KAuCl4 (P21/c): theory against experiment

Volume. Calculations give 24.91 Å³/atom with DFT-LDA, 31.31 Å³/atom with PET-OMat-S (machine-learned potential), 27.41 Å³/atom with optB88-vdW, 26.94 Å³/atom with r2SCAN+rVV10, 28.05 Å³/atom with PET-OMAD-S (machine-learned potential), 27.89 Å³/atom with DFT (PBEsol), 28.37 Å³/atom with DFT (r2SCAN), 25.37 Å³/atom with PET-OMAD-S+D3(BJ) (machine-learned potential) and 30.73 Å³/atom with hybrid DFT (HSE06). Measurements give 27.61 Å³/atom (diffraction).

Formation energy. Calculations give -1.166 eV/atom with r2SCAN+rVV10, -1.125 eV/atom with DFT (r2SCAN), -1.1 eV/atom with DFT-LDA, -0.983 eV/atom with DFT (PBEsol), -1.158 eV/atom with optB88-vdW, -1.019 eV/atom with PET-OMAD-S+D3(BJ) (machine-learned potential), -1.126 eV/atom with PET-OMat-S (machine-learned potential), -0.999 eV/atom with hybrid DFT (HSE06) and -0.963 eV/atom with DFT (PBE). In the lab it is -609 kJ/mol, or -1.052 eV/atom (formation enthalpy, isoperibol solution calorimetry).

Density. Calculations give 3.761 g/cm³ with DFT (PBEsol), 3.665 g/cm³ with DFT (r2SCAN) and 3.88 g/cm³ with r2SCAN+rVV10. In the lab it is 3.75 g/cm³ (monoclinic) and 3.79 g/cm³ (pycnometry).